When cubic AgPd2Sn (No. 216) is calculated with PET-OMAD-S (machine-learned potential), the atomic volume is 16.4 Å³ per atom.
When rhombohedral Ga7Te10 (No. 155) (under an applied pressure of 4 GPa) is calculated with PET-MAD-S 1.6 (machine-learned potential), the atomic volume is 28.4 Å³ per atom. In the lab, Ga7Te10 (R32) at ambient pressure shows a volume of 31.10 Å³/atom (diffraction).
We ran LDA on WMoSe2Te2 (P-6m2) and found that its atomic volume is 21.7 Å³ per atom.
We ran vdW-DF2 on tolbachite (CuCl2) (No. 12) (remark: doubtful) and found that its atomic volume is 23.5 Å³ per atom. In experiments on it, the volume is 21.92 Å³/atom (diffraction).
When trigonal Ga2PSb (No. 156) is calculated with PBE, the atomic volume is 25.3 Å³ per atom.
When trigonal In5AlP5As (No. 156) is calculated with PET-OMAD-S (machine-learned potential), the atomic volume is 25.0 Å³ per atom.
When orthorhombic LiBiTi2O6 (No. 25) (uniaxial [100] strain of +1.2%) is calculated with SevenNet-0 (machine-learned potential), the atomic volume is 13.7 Å³ per atom.
We ran MACE-MPA-0+D3(BJ) (machine-learned potential) on monoclinic GaAlN2 (No. 8) (uniaxial [010] strain of +1%) and found that its atomic volume is 11.0 Å³ per atom.
When orthorhombic CdZn3Se4 (No. 25) ((100) plane strained biaxially by +2.4%) is calculated with Stillinger-Weber (force field), the atomic volume is 24.6 Å³ per atom.
We ran EAM (force field) on rhombohedral CoPt2Al (No. 160) and found that its atomic volume is 14.3 Å³ per atom.
We ran PBEsol on tetragonal CdSbBiS (No. 129) (under an applied pressure of 3 GPa) and found that its atomic volume is 23.5 Å³ per atom.
When hexagonal Ba3C (No. 193) is calculated with MACE-MPA-0 (machine-learned potential), the atomic volume is 45.8 Å³ per atom.
When La2TiCoO6 (Fm-3m) is calculated with PET-OMat-S (machine-learned potential), the atomic volume is 12.1 Å³ per atom.
When TiO2-II (uniaxial [001] strain of +0.8%) is calculated with optB88-vdW, the atomic volume is 10.5 Å³ per atom. In experiments on unstrained TiO2 (P42/mnm), the volume is 10.40 Å³/atom (diffraction).
When monoclinic MoS2 (No. 11) is calculated with r2SCAN+D3(BJ), the atomic volume is 18.1 Å³ per atom. Experiment gives MoS2 (R3m) a volume of 17.68 Å³/atom (diffraction).
When hexagonal VWP2Cl2 (No. 187) is calculated with PBE+D3(BJ), the atomic volume is 16.1 Å³ per atom.
We ran PBEsol on cubic LiNb2O4 (No. 227) and found that its atomic volume is 11.0 Å³ per atom.
When hexagonal FeHI (No. 194) is calculated with SevenNet-0 (machine-learned potential) (remark: not the ground state; doubtful: it relaxed to a cell whose proportions differ from the given one's by over 8%), the atomic volume is 18.5 Å³ per atom.
We ran r2SCAN+D3(BJ) on trigonal Hf4S7Se (No. 156) and found that its atomic volume is 22.8 Å³ per atom.
We ran PET-OMat-S (machine-learned potential) on orthorhombic NaCaAlAs2 (No. 47) (remark: doubtful: it relaxed to a cell whose proportions differ from the given one's by over 8%) and found that its atomic volume is 29.3 Å³ per atom.
When TaWSi4 (Cmmm) (-0.75% uniaxial strain along [001]) is calculated with PBEsol, the atomic volume is 13.8 Å³ per atom.
We ran LDA on monoclinic PdNi3Ge4 (No. 6) ((010) plane strained biaxially by -2.4%) and found that its atomic volume is 13.4 Å³ per atom.
When orthorhombic HfTi2NbN4 (No. 25) (under an applied pressure of 3 GPa) is calculated with MACE-MPA-0 (machine-learned potential), the atomic volume is 10.4 Å³ per atom.
When Pb2Sn4Se3Te3 (P2/m) (-2.4% biaxial strain in the (001) plane) is calculated with PET-MAD-S 1.6 (machine-learned potential), the atomic volume is 30.1 Å³ per atom.